Crystal; Space group; Case; Functional; Remark; Result; lab value
HInO2; R3m; -; AM05; -; computed min. direct gap 2.360 eV; HInO2 (Pmn21): optical gap = 3.7 eV (at an unstated temperature, by diffuse reflectance, on a powder)
TiTa3Nb4; P4/mmm, No. 123; -; HSE; -; average volume per atom 17.9 Å³ per atom; -
Cd3In2GaP3Se3; Cm, No. 8; -; rMS-RPBEl; -; E_form -0.37 eV per atom; -
ScInAl2N4; R-3m, No. 166; -; DFT-LDA; -; E_form -1.30 eV per atom; -
Cd2AlNO2; Cmc2_1, No. 36; -; HSE; -; average volume per atom 13.9 Å³ per atom; -
BaSr2Ca2O5; C2/m; -; DFT-LDA; -; average volume per atom 15.8 Å³ per atom; -
RbScGeCl6; P312, No. 149; -2.25% biaxial strain in the (10-10) plane, other dimensions held; HSE; -; "computed min. direct gap 4.405 eV; average in-plane stress (tensile positive) -0.807 GPa"; -
V3Mo2; R-3m, No. 166; -; HSE; -; "density of states within about 0.2 eV of the Fermi energy 0.555 states/eV per atom; modulus of rigidity (Hill average) 85.39 GPa; Hill-averaged Young's modulus 228.7 GPa; elastic stiffness constant C11 355.0 GPa; elastic stiffness constant C12 189.4 GPa; elastic stiffness constant C13 189.8 GPa"; -
Pb2HfOS3; Immm, No. 71; -; HSE; -; lowest zone-centre optic mode frequency (negative when imaginary) -122.0 cm⁻¹; -
AlFeO3; Amm2, No. 38; -; GGA-PBEsol; "not the ground state; doubtful"; incompressibility 156 GPa; -
Pt2P3N; P21; -; rSCAN; doubtful: it includes the strain energy of another functional's geometry; enthalpy of mixing ΔH_mix from the Pa-3 end members PtN2 and PtP2 57.93 meV per atom; -
CdHf3N4; Pm-3m, No. 221; -; GGA-PBEsol; "doubtful; without LO-TO splitting"; highest optical phonon frequency at Γ 543 cm⁻¹; -